Ti3GaC [Cmcm], -0.8% uniaxial strain along [001] / GGA-PBEsol / volume: 13.7 Å3/atom
tetragonal Sc3Au2Zn [P4/mmm, no. 123] / GGA-PBEsol / volume: 18.6 Å3/atom
β-Ti3Au / GGA-PBEsol / volume: 16.0 Å3/atom [lab value: volume 16.54 Å³/atom (diffraction)]
tetragonal Ta5Pd2 [I4/mmm, no. 139] / OFR2 / volume: 16.8 Å3/atom
rhombohedral In6GaP4As3 [R3m, no. 160] / r²SCAN+D3(BJ)-ATM / volume: 25.8 Å3/atom
trigonal Sc2InAl3N6 [P-3m1, no. 164] / PET-OMAD-S+D3(BJ) (machine-learned potential) / volume: 9.7 Å3/atom
monoclinic BaSr2Ca2O5 [C2/m, no. 12] / HISS+SOC / volume: 16.4 Å3/atom
orthorhombic W2Cr3Mo [Amm2, no. 38] / PET-OMat-S (machine-learned potential) / volume: 13.9 Å3/atom
orthorhombic K2PdPt2Te4 [Fmmm, no. 69] / r²SCAN+rVV10+SOC / volume: 30.0 Å3/atom
Hf2SnN MAX phase [P63/mmc] / SevenNet-0 (machine-learned potential) / volume: 16.9 Å3/atom
monoclinic Na5Li3S4 [Pm, no. 6] / BEEF-vdW / volume: 19.3 Å3/atom
rhombohedral W4C3 [R3m, no. 160] / PET-OMat-S (machine-learned potential) / volume: 11.4 Å3/atom
Co4P4SeS3 [R3] / GGA-PBEsol / volume: 13.0 Å3/atom
Cd5HgSe4Te2 [P3m1], +1.5% uniaxial strain along [11-20] / MACE-MPA-0+D3(BJ) (machine-learned potential) / volume: 31.2 Å3/atom
cubic Zr3MnO [Pm-3m, no. 221] / r²SCAN+rVV10 / volume: 17.5 Å3/atom
monoclinic Ge4Si [C2/m, no. 12] / GFN1-xTB (tight binding) / volume: 23.9 Å3/atom